How well do first-principles methods describe C16H18N4O2 (P-1)?

### Volume
| source | value | notes |
|---|---|---|
| experiment | 9.10 Å³/atom | 296 K, diffraction |
| r²SCAN+rVV10 | 8.4 Å³/atom | calculated |